Formula	Space group	System	Theory	Remark	Result	experimental value
PdNSe2F6	Cmmm	-	rev-vdW-DF2	-	DOS near EF (about ±0.2 eV) 0.184 states/eV per atom	-
In5SnSb2AsTe	P1	-	GGA-PBEsol	-	volume per atom 33.7 Å3/atom	-
TaTiIr10	Pmmm	-	r²SCAN	-	volume per atom 14.6 Å3/atom	-
HfZr3Si8	P-1	-	r²SCAN	-	volume per atom 16.6 Å3/atom	-
lead(II) selenide	I4/mmm	-	r²SCAN+rVV10	-	calculated density 8.179 g/cm3; ⟨dNN⟩ 3.071 angstrom; unit cell dimension a 4.343 angstrom; unit-cell edge length c 6.161 angstrom; mean first-shell distance at the Se site 3.071 angstrom	PbSe (rock salt, Fm-3m): density = 8.26 g/cm³
LiScRhPt	F-43m	-	PBEsol+DMFT	-	calculated electronic band gap 0.00 eV	-
BeZn3Se2Te2	Pmm2	-	AM05	-	directionally averaged hole effective mass (harmonic mean) 0.244 m_0; median energy of optical transitions 4.916 eV	-
zinc hexafluorotitanate	Fm-3m	under 16 GPa	LC-ωPBE	-	calculated electronic band gap 12.02 eV	-
Sc4Si2N	I4/mmm	-	GGA-PBEsol	-	volume per atom 17.6 Å3/atom	-
beta-CuCNS	R3m	uniaxial [11-20] strain of -0.8%	GGA-PBEsol	-	calculated minimum direct band gap 2.427 eV	CuCNS (rhombohedral beta-CuCNS, R3m): smallest direct gap = 3.84 eV (film, UV-vis absorption)
Mg3CdGeO6	R3m	-	GGA-PBEsol	-	formation energy from the elements -1.92 eV/atom	-
TlZn2I5	C2	keeping the CsZn2I5 lattice	r²SCAN	doubtful	me* 0.80 m_0	-
K2CdGe	Cmcm	-	r²SCAN	-	volume per atom 33.6 Å3/atom	-
Sr2YScPd4Zn4	C2/m	-	GGA-PBEsol	-	DOS near EF (about ±0.4 eV) 0.598 states/eV per atom; Voigt–Reuss–Hill shear modulus 19.10 GPa; VRH Young's modulus 52.09 GPa; isotropic Poisson ratio (VRH) 0.364; longitudinal sound velocity vl (polycrystalline) 3.669 km s⁻¹; S-wave velocity of the polycrystalline material 1.698 km s⁻¹	-
strontium zirconium oxide	Cmcm	shear strain of +3.6% between the [100] and [001] directions	r²SCAN	doubtful	directionally averaged hole effective mass (harmonic mean) 1.840 m_0	-
BaSrRhPb	R3m	-	GGA-PBEsol	-	calculated electronic band gap 0.00 eV	-